At the PBEsol+D3(BJ) level, the (010) surface of HgZn3S4 (Cm) (3.9 Å film) shows an ionisation energy of 6.2 eV.
According to rVV10, Al on the Sn site (AlSn) (9-fold site) in monoclinic ferroelectric PS<sub>3</sub>Sn (25% Al-doped) has a total spin magnetic moment of the cell of 1 Bohr magnetons and a largest on-site spin moment of 0.250 Bohr magnetons.
At the PET-OMAD-S+D3(BJ) (machine-learned potential) level, germanium monophosphide (GeP) (C2/m) shows a volume per atom of 19 A^3/atom. Experimentally, GeP (C2/m) has a volume of 20.75 Å³/atom (90 K, diffraction).
At the PBEsol level, the (110) facet of manganese aluminum (MnAl) (P4/mmm) (11.6 Å thick film) shows an average nearest-neighbor distance of 2.565 Å, a film thickness (nucleus to nucleus) of 9.836 Å and a smallest interatomic separation of 2.529 Å.
At the PBE+D3(BJ) level, a sheet of In2Te5 (Cmc21) (2 layers) shows a calculated band gap of 0.9 eV.
At the r2SCAN level, the (010) facet of Hf<sub>2</sub>ZrWC<sub>4</sub> (hafnium zirconium tungsten carbide) (C2/m) (8.0 Å thick film) shows a density of states within about 0.2 eV of the Fermi energy of 0.288 states/eV per atom.
According to PBE, the (11-20) facet of Li<sub>2</sub>BiNbO<sub>6</sub> (lithium bismuth niobium oxide) (R-3) (10.3 Å thick film) has an ionisation energy of 7.1 eV.
According to r2SCAN+D3(BJ), Se on the Cl site (SeCl) in α-beryllium dichloride (site fraction 1/20) has a total spin magnetic moment of the cell of 1 Bohr magnetons and a largest on-site spin moment of 0.380 Bohr magnetons.
According to PBE, the (001) facet of Ca<sub>2</sub>Bi intermetallic (I4/mmm) (8.5 Å thick film) has a work function φ of 2.9 eV.
According to PBE+D3(BJ), a neutral Mo antisite on the W site (MoW) in ordered W<sub>0.5</sub>Mo<sub>0.5</sub>Se<sub>2</sub> (P-6m2) (biaxially strained by +0.75% in the (0001) plane, cell of 24 atoms) has an average outward displacement of the defect's nearest neighbors of -0.003 Å and a maximum change in position of a host atom of 0.006 Å.
At the r2SCAN level, a (010) film of TiMo intermetallic (roughly 12 Å in thickness, a {110} face of the cubic parent, outermost titanium substituted with nickel) (remark: doubtful) shows a work function φ of 4.2 eV.
At the PBEsol level, a neutral Ge vacancy defect (VGe) (site 6 of 7) in ordered Sn<sub>0.125</sub>Ge<sub>0.875</sub> (P3m1) (32 atoms/cell) shows an average outward displacement of the defect's nearest neighbors of -0.308 Å and a maximum change in position of a host atom of 0.572 Å.